{"formula": "MnSi", "sg": "P213", "case": "on the lattice of WSi", "xc": "GGA-PBEsol", "elastic constant C44 [GPa]": 58.85, "largest spin moment on one atom [μB]": 2.210, "Poisson's ratio (Hill average)": 0.111, "longitudinal speed of sound in a polycrystal [km/s]": 5.327, "transverse speed of sound in a polycrystal [km/s]": 3.523, "elastic Debye temperature [K]": 473.4, "lab value": "unstrained MnSi (B20, P213): Debye temperature 660 K (from elastic constants); unstrained MnSi (cubic B20, P213): ordered moment 0.4 μB (for Mn, helimagnetic ordered state)"}
{"formula": "trigonal Li2V2Se3S", "sg": "P3m1, no. 156", "case": "constrained to the Li2Nb2Se3S lattice", "xc": "PET-OMAD-S (machine-learned potential)", "elastic constant C44 [GPa]": 29.87, "Poisson's ratio (Hill average)": 0.200, "longitudinal speed of sound in a polycrystal [km/s]": 4.691, "transverse speed of sound in a polycrystal [km/s]": 2.873, "elastic Debye temperature [K]": 366.7}
{"formula": "tetragonal Mo5W4Al", "sg": "P4/mmm, no. 123", "xc": "EAM (force field)", "elastic constant C44 [GPa]": 107.5, "Poisson's ratio (Hill average)": 0.297, "longitudinal speed of sound in a polycrystal [km/s]": 5.509, "transverse speed of sound in a polycrystal [km/s]": 2.962, "elastic Debye temperature [K]": 390.9}
{"formula": "hexagonal TiZnAl", "sg": "P6_3/mmc, no. 194", "xc": "r2SCAN meta-GGA", "elastic constant C44 [GPa]": 100.1, "Poisson's ratio (Hill average)": 0.199, "longitudinal speed of sound in a polycrystal [km/s]": 6.871, "transverse speed of sound in a polycrystal [km/s]": 4.213, "elastic Debye temperature [K]": 557.7}
{"formula": "hexagonal ZrAgAl", "sg": "P-62m, no. 189", "xc": "PET-OMAD-S (machine-learned potential)", "elastic constant C44 [GPa]": 72.94, "Poisson's ratio (Hill average)": 0.307, "longitudinal speed of sound in a polycrystal [km/s]": 5.230, "transverse speed of sound in a polycrystal [km/s]": 2.758, "elastic Debye temperature [K]": 348.4}
{"formula": "tetragonal Li5PSe", "sg": "P4/mmm, no. 123", "xc": "MACE-MPA-0 (machine-learned potential)", "elastic constant C44 [GPa]": 45.81, "Poisson's ratio (Hill average)": 0.203, "longitudinal speed of sound in a polycrystal [km/s]": 6.116, "transverse speed of sound in a polycrystal [km/s]": 3.732, "elastic Debye temperature [K]": 492.8}
{"formula": "rhombohedral PdNi2Si4", "sg": "R-3m, no. 166", "xc": "MACE-MPA-0 (machine-learned potential)", "elastic constant C44 [GPa]": 73.33, "Poisson's ratio (Hill average)": 0.339, "longitudinal speed of sound in a polycrystal [km/s]": 6.379, "transverse speed of sound in a polycrystal [km/s]": 3.151, "elastic Debye temperature [K]": 438.3}
{"formula": "rhombohedral Rb2KCu3Bi2", "sg": "R-3m, no. 166", "xc": "MACE-MPA-0 (machine-learned potential)", "elastic constant C44 [GPa]": 6.60, "Poisson's ratio (Hill average)": 0.354, "longitudinal speed of sound in a polycrystal [km/s]": 2.306, "transverse speed of sound in a polycrystal [km/s]": 1.097, "elastic Debye temperature [K]": 115.0}
{"formula": "tetragonal CuTlTe2", "sg": "P-4m2, no. 115", "xc": "BEEF-vdW", "elastic constant C44 [GPa]": 18.30, "Poisson's ratio (Hill average)": 0.324, "longitudinal speed of sound in a polycrystal [km/s]": 2.795, "transverse speed of sound in a polycrystal [km/s]": 1.425, "elastic Debye temperature [K]": 147.1}
{"formula": "cubic Laves phase PuPt2", "xc": "GGA-PBEsol", "elastic constant C44 [GPa]": 98.64, "largest spin moment on one atom [μB]": 4.958, "Poisson's ratio (Hill average)": 0.298, "longitudinal speed of sound in a polycrystal [km/s]": 3.974, "transverse speed of sound in a polycrystal [km/s]": 2.130, "elastic Debye temperature [K]": 268.8}
{"formula": "Pt", "xc": "r2SCAN meta-GGA", "elastic constant C44 [GPa]": 59.59, "Poisson's ratio (Hill average)": 0.410, "longitudinal speed of sound in a polycrystal [km/s]": 4.035, "transverse speed of sound in a polycrystal [km/s]": 1.578, "elastic Debye temperature [K]": 214.4, "lab value": "C44 76.5 GPa (single crystal, 300 K), Poisson's ratio 0.377, longitudinal speed of sound 4152 m/s, or 4.152 km/s (polycrystal), transverse speed of sound 1730 m/s (293 K), Debye temperature 230 K (moderate-temperature value)"}
{"formula": "tetragonal AgGaTe2", "sg": "P-4m2, no. 115", "xc": "vdW-DF3-opt2", "elastic constant C44 [GPa]": 19.67, "Poisson's ratio (Hill average)": 0.360, "longitudinal speed of sound in a polycrystal [km/s]": 3.310, "transverse speed of sound in a polycrystal [km/s]": 1.548, "elastic Debye temperature [K]": 165.3, "lab value": "AgGaTe2 (I-42d): longitudinal speed of sound 2.99 km/s; AgGaTe2 (chalcopyrite, I-42d): Debye temperature 212 K"}